Computed values

We ran revPBE on TiSnO3 (Amm2) (2.5 GPa) and found that its calculated band gap is 1.1 eV. Measurements on TiSnO3 (R-3) at ambient pressure find a band gap of 1.82 eV (powder, diffuse reflectance).
We ran PET-OMat-S (machine-learned potential) on ordered Zr1.5Ti0.5O3Te (Pm) (biaxially strained by -0.8% in the (010) plane) and found that its volume per atom is 17 Å³/atom.
We ran BLYP on FeSb (P6_3/mmc) (FM) (remark: doubtful) and found that its volume per atom is 20 Å³/atom.
When NiAgZr2 (P4/mmm) is calculated with PBEsol, the ΔH_f is -0.2 eV per atom.
When kesterite SnZnCu2Se4 (I-4) (uniaxially strained by -2% along [110]) is calculated with PBEsol, the volume per atom is 23 Å³/atom. In the lab, unstrained SnZnCu2Se4 (I-42m) shows a volume of 22.93 Å³/atom (diffraction).
We ran PW91 on HfWO5 (Pmn21) (remark: doubtful: it includes the strain energy of another functional's geometry) and found that its ΔH_f is -2.7 eV per atom.
When ScCdInO4 (R3m) (at 7.5 GPa) is calculated with PBEsol, the volume per atom is 13 Å³/atom.
When SnHfPb2O6 (C2/m) is calculated with r2SCAN, the calculated density is 9.793 g/cm^3, the average nearest-neighbor distance ⟨d_NN⟩ is 2.177 Å, the lattice parameter along the a axis is 9.990 Å, the lattice constant b is 5.791 Å, the c lattice constant is 5.824 Å and the lattice angle β of the conventional cell is 125.6 degrees.